Computed values

At the GFN1-xTB (tight binding) level, Si2GeSn (space group P-4m2) (+2% biaxial strain in the (001) plane) shows a softest optical mode frequency at q = 0 (negative if unstable) of 47.52 cm^-1. According to PET-OMat-S+D3(BJ) (machine-learned potential), ZnTiO3 (zinc metatitanate) (space group No. 33) has a softest optical mode frequency at q = 0 (negative if unstable) of 83.53 cm^-1. At the GGA-PBEsol level, hcp titanium ((0001) plane strained biaxially by +2.4%) shows a softest optical mode frequency at q = 0 (negative if unstable) of 135.3 cm^-1. According to GGA-PBE, TiSe2O6 (space group No. 14) ((100) plane strained biaxially by -3%) has a softest optical mode frequency at q = 0 (negative if unstable) of 30.28 cm^-1. At the GGA-PBEsol level, rhombohedral perovskite lanthanum aluminum oxide (+2.25% strain along the [11-20] axis, no transverse cell relaxation) shows a softest optical mode frequency at q = 0 (negative if unstable) of 45.22 cm^-1. At the GGA-PBEsol level, wurtzite beryllium telluride (space group No. 186) ((0001) plane strained biaxially by -0.75%) shows a softest optical mode frequency at q = 0 (negative if unstable) of 65.71 cm^-1 and a direction-averaged optical dielectric constant of 7.523. As measured, unstrained BeTe (F-43m) has an electronic permittivity of 6.9. At the GGA-PBEsol level, WZ gallium(III) arsenide (+1.5% [0001] uniaxial strain) shows a softest optical mode frequency at q = 0 (negative if unstable) of 55.27 cm^-1. At the PET-MAD-S 1.6 (machine-learned potential) level, S (sulphur) (space group No. 154) (remark: doubtful: it relaxed to a cell whose proportions differ from the given one's by over 8%) shows a softest optical mode frequency at q = 0 (negative if unstable) of 93.26 cm^-1. According to GGA-PBE, Sn2GeSi (space group No. 25) ((001) plane strained biaxially by +2%) has a softest optical mode frequency at q = 0 (negative if unstable) of 60.08 cm^-1. According to GFN1-xTB (tight binding), Si3Sn (space group No. 115) ((001) plane strained biaxially by -1.6%) has a softest optical mode frequency at q = 0 (negative if unstable) of 70.18 cm^-1. According to PET-OMat-S+D3(BJ) (machine-learned potential), Al2PAs (space group No. 6) has a softest optical mode frequency at q = 0 (negative if unstable) of 65.45 cm^-1. At the GGA-PBEsol level, InGaAs2 (space group No. 156) ((0001) plane strained biaxially by -1%) shows a softest optical mode frequency at q = 0 (negative if unstable) of 43.03 cm^-1. According to LDA, CdS (cadmium(II) sulfide) (space group No. 194) has a softest optical mode frequency at q = 0 (negative if unstable) of 60.00 cm^-1. At the MACE-MPA-0 (machine-learned potential) level, ZrSiGe2 (space group No. 25) shows a softest optical mode frequency at q = 0 (negative if unstable) of -70.13 cm^-1. According to r²SCAN+D3(BJ), GeC (germanium carbide) (space group No. 194) (external pressure of 0.5 GPa) (remark: doubtful) has a softest optical mode frequency at q = 0 (negative if unstable) of 49.11 cm^-1. At the PET-OMAD-S (machine-learned potential) level, HfTi7N4 (space group Imm2) shows a softest optical mode frequency at q = 0 (negative if unstable) of -179.4 cm^-1. According to Stillinger-Weber (force field), Zn2SeTe (space group No. 156) (-1.5% (11-20) biaxial strain, out-of-plane dimension fixed) has a softest optical mode frequency at q = 0 (negative if unstable) of 76.26 cm^-1. At the PET-MAD-S 1.6 (machine-learned potential) level, In2PAs (space group No. 160) shows a softest optical mode frequency at q = 0 (negative if unstable) of 47.83 cm^-1. According to MACE-MPA-0 (machine-learned potential), YLuAl2O6 (space group P-3m1) (-3.6% biaxial strain in the (0001) plane) has a softest optical mode frequency at q = 0 (negative if unstable) of 92.84 cm^-1. At the SevenNet-0 (machine-learned potential) level, HfTi3NbN5 (space group R3m) shows a softest optical mode frequency at q = 0 (negative if unstable) of 84.09 cm^-1. According to GGA-PBEsol, half-Heusler ZrCoBi (-1.5% strain along the [001] axis, no transverse cell relaxation) has a softest optical mode frequency at q = 0 (negative if unstable) of 179.6 cm^-1, a direction-averaged optical dielectric constant of 19.87 and a static refractive index n(0) averaged over directions of 4.458. According to PET-OMAD-S (machine-learned potential), rutile zinc difluoride (space group No. 136) (+2.4% (001) biaxial strain, out-of-plane dimension fixed) has a softest optical mode frequency at q = 0 (negative if unstable) of 14.03 cm^-1. According to PET-OMat-S+D3(BJ) (machine-learned potential), WMoS3Te (space group P3m1) (+1.5% biaxial strain in the (0001) plane) has a softest optical mode frequency at q = 0 (negative if unstable) of 32.43 cm^-1. At the GGA-PBEsol level, HfZrSi2Se8 (space group I-4m2) shows a softest optical mode frequency at q = 0 (negative if unstable) of -42.17 cm^-1.